Calculated properties

Within PET-OMat-S (machine-learned potential), In4AlN2Sb3 (R3m) (remark: without LO-TO splitting) is found to have a highest Γ-point phonon frequency of 653 cm-1. L12 VPd3 (+2.4% biaxial strain in the (111) plane) was studied in WC (remark: not the ground state), where its density of states within about 0.2 eV of the Fermi energy equals 1.246 states/eV per atom, its mean Fermi velocity ⟨v_F⟩ equals 2.107 10⁵ m/s, its spin polarisation in the vicinity of the Fermi level equals 87.08 % and its maximum atom-resolved spin moment equals 1.393 μ_B. Br1 I1 O1 Sr2 (C2/m) was studied in SevenNet-l3i5 (machine-learned potential), where its bulk modulus B_0 equals 17 GPa. Within HSE06, H1 Sn1 Ti3 (Pm-3m) is found to have a computed energy gap of 0.00 eV. Within OFR2, Hf1 Mo1 N4 Ti2 (Pmm2) is found to have a formation enthalpy of -1.57 eV/atom. Within r2SCAN, Cs1 I6 Nb1 (R-3m) is found to have a cell volume per atom of 50.1 Å3/atom. Within PBEsol, Pb3 S2 Se2 Zn1 (R3m) (remark: doubtful: the cell is unstable against strain in DFT) is found to have a C11 of -92.21 GPa, a C12 of 214.2 GPa, a C13 of 38.95 GPa, a C33 of 75.24 GPa and a C44 of -98.93 GPa. SbSCl (C2/m) was studied in HSE06+D3(BJ), where its computed energy gap equals 1.88 eV. Within PBEsol, AgGa4AlSe8 (P-42m) is found to have a cell volume per atom of 24.2 Å3/atom. When Ta (Im-3m) is measured, the plasma energy is 6.2 eV. Within LAK, Ta (Im-3m) is found to have a density of states within about 0.2 eV of the Fermi energy of 1.267 states/eV per atom, a mean Fermi velocity ⟨v_F⟩ of 5.820 10⁵ m/s, a Drude plasma energy ħω_p averaged over directions of 8.052 eV and a (ρλ)_avg over directions of 4.846 10⁻¹⁶ Ω m². Ag1 Cs1 Te1 (P63/mmc) was studied in HSE06, where its cell volume per atom equals 38.3 Å3/atom. F6 Li1 Ru1 (P312) (+1% biaxial strain in the (11-20) plane) was studied in HSE06, where its lowest q = 0 optical phonon frequency ν_opt (minus sign if imaginary) equals 115.4 cm-1. Within r2SCAN, Cd1 Mg2 Te4 Zn1 (Cm) (+1.5% uniaxial strain along [010]) is found to have a cell volume per atom of 33.0 Å3/atom. Within HSE06, Ge1 Mg2 O6 Si1 (C2/m) is found to have a computed energy gap of 5.72 eV. Within r2SCAN, Ga2 Ge1 S1 (I-42d) is found to have a hole conductivity effective mass (directional harmonic mean) of 0.262 mₑ. Within LDA, Ga1 Zr2 (I4/mcm) is found to have a density of states within about 0.2 eV of the Fermi energy of 1.040 states/eV per atom. Au1 Cl1 F2 Rb1 (C2/m) was studied in r2SCAN, where its density ρ equals 4.909 g/cm^3, its average distance from each atom to its closest neighbor equals 2.237 Å, its a equals 9.726 Å, its length of lattice vector b equals 6.228 Å, its length of lattice vector c equals 8.543 Å and its angle between the a and c axes of the conventional cell equals 111.5 °. As measured, Ti2AlC (P63/mmc) has a resistivity of 22.7 μΩ cm (ceramic) and a resistivity of 36 μΩ cm (295 K). Ti2AlC MAX phase (P63/mmc) was studied in r2SCAN, where its ab-plane electron-phonon resistivity at 300 K equals 8.384 μΩ-cm, its c-axis resistivity due to electron-phonon scattering at 300 K equals 32.78 μΩ-cm, its electron-phonon mass enhancement parameter λ equals 0.161 and its conduction-electron mean free path at 300 K equals 15.66 nm. Ni1 Pb2 Pt1 (P-3m1) was studied in HSE06 (remark: without LO-TO splitting), where its highest Γ-point phonon frequency equals 208 cm-1. Ag1 Cu1 Pt1 (P4/nmm) (on the lattice of CoPtCu) was studied in PBEsol (remark: without LO-TO splitting), where its highest Γ-point phonon frequency equals 320 cm-1. Within HSE06, As1 Cr1 O1 Si1 (P4/nmm) (remark: doubtful) is found to have a density of states within about 0.2 eV of the Fermi energy of 0.118 states/eV per atom. Within r2SCAN, Ca1 Pd2 Zr1 (P4/mmm) is found to have a cell volume per atom of 20.6 Å3/atom. Within OFR2, Co1 Ni3 (R-3m) (remark: doubtful: it includes the strain energy of another functional's geometry) is found to have a formation enthalpy of 0.00 eV/atom. Within AM05, K1 Mg4 P3 (P4/mmm) is found to have a polycrystalline shear modulus in the Voigt-Reuss-Hill approximation of 12.27 GPa, a Hill Young's modulus E_H of 32.25 GPa, a C11 of 91.38 GPa, a C12 of 14.99 GPa and a C13 of 6.45 GPa. O4 V2 Zn1 (Fd-3m) was studied in LDA (remark: not the ground state; doubtful: it includes the strain energy of another functional's geometry), where its formation enthalpy equals -2.31 eV/atom. HgZn3SeTe3 (Pmm2) was studied in HISS+SOC, where its v_t (polycrystal) equals 1.984 km/s and its θ_D from elastic constants equals 216.5 K. C1 Ge5 Si1 Sn1 (Cm) was studied in PET-OMAD-S (machine-learned potential), where its cell volume per atom equals 20.3 Å3/atom. Br1 Cl2 Cs4 H1 (P2/m) was studied in r2SCAN+D4, where its static dielectric constant ε_0 equals 7.0. As measured, MgTe (F-43m) has a band gap of 3.6 eV. Within WC, rocksalt magnesium telluride is found to have a computed direct gap E_g,dir of 2.141 eV. Within HISS, Al3 Ga2 Zr1 (P-4m2) (remark: without LO-TO splitting) is found to have a highest Γ-point phonon frequency of 349 cm-1. Within r2SCAN, SrCaS2O8 (P-3m1) (remark: doubtful) is found to have a hole conductivity effective mass (directional harmonic mean) of 2.817 mₑ. ordered ZnSe0.4Te0.6 (R3m) was studied in PBEsol (remark: without LO-TO splitting), where its highest Γ-point phonon frequency equals 224 cm-1.